According to DD-r²SCANH with spin-orbit coupling, K2Ga2Sb2O7 [P-3, #147] has a computed VBM–CBM gap of 5.82 eV. According to r²SCAN+D4, AgPS [Pnma, #62] has a computed VBM–CBM gap of 0.35 eV. At the DFT-HSE06 level, CaV2O6 [C2/m] shows a computed VBM–CBM gap of 4.12 eV. According to DFT-r2SCAN, Li5ReO5 [C2/m] has a computed VBM–CBM gap of 0.18 eV. According to G0W0 with spin-orbit coupling, CdZnSe2 [P-4m2] has a computed VBM–CBM gap of 1.95 eV. Experiment gives CdZnSe2 (alloy, F-43m) a band gap of 2.1 eV (experimental value quoted from Adachi's 2009 compilation). At the DD-r²SCANH with spin-orbit coupling level, Sc2ZrO5 [Pnma] shows a computed VBM–CBM gap of 4.94 eV. At the DFT-r2SCAN level, SrAl9ZrO15(BO3) [P63/m, #176] shows a computed VBM–CBM gap of 5.98 eV. According to DFT-HSE06, Na2InAlS4 [I-4, #82] has a computed VBM–CBM gap of 3.79 eV.